How well do first-principles methods describe C10H9I3N2 (P-1)?

### Volume
| source | value | notes |
|---|---|---|
| r²SCAN+rVV10 | 13.72 Å³/atom | calculated |
| experiment | 14.05 Å³/atom | 100 K, diffraction |